{"formula": "KLiZnO2", "sg": "C2/m", "xc": "hybrid DFT (HSE06)", "computed band gap [eV]": 4.0}
{"formula": "NaLiO", "sg": "Pnma", "xc": "hybrid DFT (HSE06)", "computed band gap [eV]": 5.4}
{"formula": "RhTe6Cl3", "sg": "R-3c", "xc": "hybrid DFT (HSE06)", "computed band gap [eV]": 1.7}
{"formula": "TaICl3", "sg": "Immm", "xc": "hybrid DFT (HSE06)", "computed band gap [eV]": 2.1}
{"formula": "FeRuSb4", "sg": "P2/m", "xc": "hybrid DFT (HSE06)", "computed band gap [eV]": 0.0}
{"formula": "N2S5O7", "sg": "P1", "xc": "hybrid DFT (HSE06)", "computed band gap [eV]": 3.3}
{"formula": "Be3OF4", "sg": "Ima2", "xc": "hybrid DFT (HSE06)", "computed band gap [eV]": 10.4}
{"formula": "Mg3H(BH4)5", "sg": "Cc", "xc": "DD-RSH-CAM", "computed band gap [eV]": 9.7}
{"formula": "HoNiSb2", "sg": "P4/nmm", "xc": "DFT (r2SCAN)", "remark": "4f levels left out", "computed band gap [eV]": 0.0}
{"formula": "PdTeBr8", "sg": "C2/m", "xc": "r2SCAN+rVV10", "computed band gap [eV]": 0.8}
{"formula": "PbYCuS3", "sg": "Cmcm", "xc": "hybrid DFT (HSE06)", "computed band gap [eV]": 2.5}
{"formula": "Ba2HfSnO6", "sg": "Fm-3m", "xc": "hybrid DFT (HSE06)", "computed band gap [eV]": 5.8}
{"formula": "lautite (CuAsS)", "xc": "hybrid DFT (HSE06)", "computed band gap [eV]": 0.6}
{"formula": "LiAlSe2", "sg": "I-42d", "lab value": "LiAlSe2 (Pna21): band gap = 3.6 eV (powder, optical band gap)", "xc": "HSEsol", "computed band gap [eV]": 3.8}
{"formula": "K2ZnSiTe4", "sg": "I-4", "xc": "hybrid DFT (HSE06)", "computed band gap [eV]": 2.4}
{"formula": "ZnS", "sg": "Pmn21", "lab value": "ZnS (β (cubic)): band gap = 3.6 eV (direct)", "xc": "DFT (r2SCAN)", "computed band gap [eV]": 2.8}